Calculated properties

| crystal | symmetry | system | method | remark | total magnetic moment per atom [μB per atom] | experiment |
|---|---|---|---|---|---|---|
| rhombohedral Co2Sn3O8 | R-3m | - | r²SCAN | - | 0.00 | - |
| ilmenite-type SnMnO3 | R-3 | - | PBE0 | - | 0.00 | - |
| SrCaRu2O6 | I-42m | +1.5% biaxial strain in the (100) plane | PBE | - | 0.39 | - |
| SbVSe4 | - | nanosheet | PBE | not the ground state; doubtful | 0.17 | - |
| monoclinic AlVAs2I2 | Cm | [010] axis strained uniaxially by -1.5% | PBE+D3(BJ) | - | 0.14 | - |
| orthorhombic Cd2SbVO6 | Cmc21 | - | r²SCAN | - | 0.00 | - |
| cubic Ni | Fm-3m | FM | PBE | - | 0.66 | Ni (Fm-3m): saturation moment per atom = 0.62 μB (experimental value quoted from the CRC Handbook) |
| monoclinic V3CrO6 | C2 | - | PBE+U | - | 0.00 | - |
| trigonal Li2MnN2 | P-3m1 | - | PW91 | - | 0.60 | - |
| monoclinic Co3Ni4Ag | P2/m | - | PBE | - | 0.99 | - |
| tetragonal BaMn2P2 | I4/mmm | - | PBEsol | not the ground state | 0.00 | - |
| Mn3Co3Pt2 | P4mm | - | LDA | not the ground state | 2.00 | - |